YTiPt6 (space group P4/mmm, tetragonal)
functional: DFT-HSE06
density of states within about 0.2 eV of the Fermi level: 0.337 states/eV per atom

GeAs4STe6 (space group P-3m1), +1.5% biaxial strain in the (0001) plane, other dimensions held
functional: DFT-HSE06
calculated band gap: 0.43 eV

MgZn3STe3 (space group Amm2, orthorhombic)
functional: DFT-r2SCAN
volume: 27.4 Å³/atom

SrCrS2 (space group P4/nmm, tetragonal)
functional: PBEsol+DMFT
largest lasting moment of a d shell in the paramagnet: 3.659 μB
largest instantaneous moment of a d shell: 3.819 μB

Ba4PbSeI2 (space group P2/m, monoclinic)
functional: LAK
reflectance at 589 nm: 22.59 %
refractive index at 589 nm: 2.321
extinction coefficient at 589 nm: 0.982
refractive index at 193 nm: 1.613
extinction coefficient at 193 nm: 1.283

C18H10Cl2O2S2 (space group P-1, triclinic)
functional: HSE06+D3
calculated band gap: 2.07 eV
experimental value: optical gap = 2.08 eV (295 K, optical spectroscopy)

Li2CaY3S6 (space group C2/m, monoclinic)
functional: DFT-HSE06
density of states within about 0.4 eV of the Fermi level: 0.203 states/eV per atom

HfTi3Sn2 (space group P3m1, trigonal)
functional: DFT-r2SCAN
density of states within about 0.4 eV of the Fermi level: 0.738 states/eV per atom
energy relative to the P-6m2 order: -34.08 meV/atom

B2 TiAl (space group Pm-3m)
functional: DFT-r2SCAN
volume: 16.0 Å³/atom

Li4Ag3 (space group I4/mmm, tetragonal)
functional: DFT-PBEsol
density of states within about 0.2 eV of the Fermi level: 0.309 states/eV per atom

FeAl6Ge2 (space group P-62m)
functional: AM05
energy of formation: -0.12 eV/atom

Hf4CO (space group I41md)
functional: DFT (LDA)
remark: doubtful: it includes the strain energy of another functional's geometry
energy of formation: -1.40 eV/atom

CoPtO4 (space group I41md, tetragonal), FM
functional: DFT-PBEsol
calculated band gap: 0.00 eV

MgLa3O (space group Pmmm)
functional: SevenNet-0 (machine-learned potential)
volume: 27.3 Å³/atom

Ti2Cu2WRu3 (space group P4mm, tetragonal), fixed Ta2Ti2WRu3 cell
functional: rev-vdW-DF2
density of states within about 0.2 eV of the Fermi level: 0.708 states/eV per atom

HgZnTe2 (space group Pm)
functional: TPSSh
calculated band gap: 0.80 eV

FeGaIn (space group Pmmm, orthorhombic), magnetic moments reversed on every other (010) plane
functional: DFT-PBEsol
density: 7.918 g/cm³
mean distance to the nearest neighbour: 2.515 Å

RbAuF6 (space group R-3), -0.5% biaxial strain in the (0001) plane
functional: DFT-HSE06
lattice constant a: 7.763 Å
lattice constant c: 7.769 Å
density: 4.871 g/cm³
shortest distance from Rb to its first shell of neighbours: 3.021 Å
longest distance from Rb to its first shell of neighbours: 3.148 Å
experimental value: unstrained RbAuF6 (R-3): a = 7.638 Å (powder X-ray diffraction)

Mn3Al2B2 (space group Cmmm, orthorhombic), magnetic moments reversed on every other (100) plane
functional: TASK
net moment: 0.00 μB/atom

U2NBiTe2 (space group P-4m2)
functional: PBEsol+SOC
density of states within about 0.2 eV of the Fermi level: 1.942 states/eV per atom
largest spin moment on one atom: 1.897 μB
largest orbital moment on one atom, in size: 2.761 μB

Ta8CP3 (space group P422, tetragonal)
functional: SevenNet-l3i5 (machine-learned potential)
lowest optical phonon at the zone centre (negative if imaginary): 41.48 cm⁻¹

W3Hf2Ta3C8 (space group P2/m, monoclinic)
functional: HSE12s
calculated band gap: 0.00 eV

Ga5B3N7Sb (space group P3m1, trigonal)
functional: DFT-HSE06
remark: doubtful: it includes the strain energy of another functional's geometry
energy of formation: -0.30 eV/atom

gahnite (zinc aluminate), +1.5% shear deformation between [001] and [110]
functional: DFT-HSE06
mean electron mass: 0.37 m_e

CuAlOTe (space group P4/nmm)
functional: DFT-PBEsol
remark: without LO-TO splitting
top optical phonon: 599 cm-1

C14H12N2S4 (space group P-1, triclinic)
functional: r2SCAN+D3(BJ)
lowest optical phonon at the zone centre (negative if imaginary): 55.40 cm⁻¹

Mg2Hg3ZnS6 (space group P3m1, trigonal), at 2 gigapascals
functional: DFT-PBEsol
volume: 22.7 Å³/atom

Mg2TiSiN4 (space group Pmc21, orthorhombic)
functional: TM
calculated band gap: 2.27 eV

ZnHgSb (space group P63mc)
functional: rMS-RPBEl
remark: doubtful
density of states within about 0.2 eV of the Fermi level: 0.442 states/eV per atom

Ca3Ir2O6 (space group R-3c, rhombohedral), fixed Ca3Co2O6 cell
functional: DFT-r2SCAN
remark: doubtful: the gap is so narrow that the bands may be crossed or inverted
calculated smallest direct gap: 0.189 eV

Co2ZrSi2 (space group I4/mmm, tetragonal), under biaxial strain of +3% in the (100) plane, other dimensions fixed
functional: HSEsol
density of states within about 0.2 eV of the Fermi level: 0.304 states/eV per atom

Ni7Cu2 (space group P-31m)
functional: MEAM (force field)
lowest optical phonon at the zone centre (negative if imaginary): 125.8 cm⁻¹